| Formula | Symmetry | Case | Theory | Remark | Result | observed |
|---|---|---|---|---|---|---|
| α-GeTe | R3m | - | PBEsol | - | volume 26.1 Å³/atom | GeTe (Fm-3m): volume 26.81 Å³/atom (diffraction) |
| alpha-ILiO3 | - | uniaxial strain ∥ [0001]: +3% | GW (G0W0 from PBE) | - | computed band gap 5.06 eV | unstrained ILiO3 (P63): band gap 4.37 eV (298 K) |
| copper tin molybdenum sulfide (Cu6SnMoS8) | Pm | - | rev-vdW-DF2 | - | computed smallest direct gap 0.560 eV | - |
| L12 AlZr3 | - | - | PBE | - | density of states within about 0.2 eV of the Fermi level 0.753 states/eV per atom; mean Fermi velocity 3.210 10⁵ m/s; Drude plasma energy (mean over directions) 3.632 eV; resistivity times mean free path, ρλ (mean over directions) 15.11 10⁻¹⁶ Ω m² | - |
| gallium chromium phosphide (GaCrP) | P-62m | - | LDA | - | density of states within about 0.2 eV of the Fermi level 0.830 states/eV per atom; largest spin moment on one atom 0.000 μB | - |
| Al2O3 | R3m | at 7.5 GPa | HSE06@PBE | - | computed band gap 6.25 eV | Al2O3 (phase not stated) at ambient pressure: band gap 8.8 eV (direct) |
| MoSe2Te2Ti | - | two-dimensional structure | PBEsol+SOC | doubtful: it includes the strain energy of another functional's geometry | formation energy -0.57 eV/atom | - |
| barium calcium titanium oxide (BaCaTi2O6) | Pmm2 | - | PBEsol | - | formation energy -3.21 eV/atom | - |
| GeSb2Se4 | I-4m2 | at p = 6 GPa | PBEsol | - | volume 23.3 Å³/atom | - |
| AsBr4Li | C2/m | - | r2SCAN+D3(BJ) | - | shear modulus (Hill average) 10.48 GPa; Young's modulus (Hill average) 26.29 GPa; Poisson's ratio (Hill average) 0.254 | - |
| manganese nickel lithium antimonide (Mn2NiLiSb2) | R3m | - | PET-OMat-S (machine-learned potential) | - | elastic constant C44 28.20 GPa; Poisson's ratio (Hill average) 0.310; longitudinal speed of sound in a polycrystal 4.133 km/s; transverse speed of sound in a polycrystal 2.168 km/s; elastic Debye temperature 274.8 K | - |
| scandium iron nickel oxide (Sc2FeNiO6) | P2_1/c | - | PBE+U | - | lattice constant a 5.009 Å; lattice constant b 5.324 Å; lattice constant c 9.084 Å; β of the conventional cell 120.8 ° | - |
| gallium aluminum phosphide (GaAl2P3) | P3m1 | - | RPBE | - | hole mass (harmonic mean over directions) 0.307 m_e | - |
| B3Ga2N3P2 | Cm | - | PBEsol | - | computed band gap 1.08 eV | - |
| hexagonal close-packed Al | - | [1-100]–[11-20] shear strain: +4.5% | PBE | - | shear stress 1.775 GPa | - |
| strontium aluminum bismuth oxide (Sr2AlBiO6) | P4/mmm | - | SevenNet-l3i5 (machine-learned potential) | - | volume 13.5 Å³/atom | - |
| cerium lanthanum cobalt silicide (CeLaCo2Si2) | P4mm | - | PET-OMat-S (machine-learned potential) | - | shear modulus (Hill average) 51.03 GPa; Young's modulus (Hill average) 125.4 GPa; elastic constant C11 152.0 GPa; elastic constant C12 37.79 GPa; elastic constant C13 48.08 GPa; elastic constant C33 123.3 GPa | - |
| iron nickel boride (FeNiB) | Fmmm | ε_biax = -1% in the (100) plane | PBEsol | - | density of states within about 0.2 eV of the Fermi level 0.804 states/eV per atom; spin polarisation near the Fermi level -13.39 %; largest spin moment on one atom 1.630 μB; energy relative to the unstrained cell 2.767 meV/atom; mean in-plane stress, positive in tension -4.635 GPa | - |
| WSSe | - | sheet, +4% uniaxial strain along a shortest lattice vector | GLLB-SC | doubtful | hole mass (harmonic mean over directions) 1.806 m_e | - |
| MgCdZnO3 | P3m1 | -3% biaxial strain in the (0001) plane | PBEsol | - | hole mass (harmonic mean over directions) 1.021 m_e; energy relative to the unstrained cell 18.76 meV/atom; mean in-plane stress, positive in tension -9.518 GPa | - |
| spinel Co3S4 | - | - | MACE-MPA-0 (machine-learned potential) | - | volume 14.3 Å³/atom | volume 14.84 Å³/atom (diffraction) |
| ClFSr | P6_3/mmc | - | PBEsol | without LO-TO splitting | highest zone-center phonon 309 cm-1 | - |
| intermetallic AlGa | P4/mmm | - | LDA | without LO-TO splitting | highest zone-center phonon 235 cm-1 | - |
| Ge4N4OS | Cm | uniaxial strain ∥ [010]: -1% | HSE06@PBE | - | computed smallest direct gap 4.247 eV | - |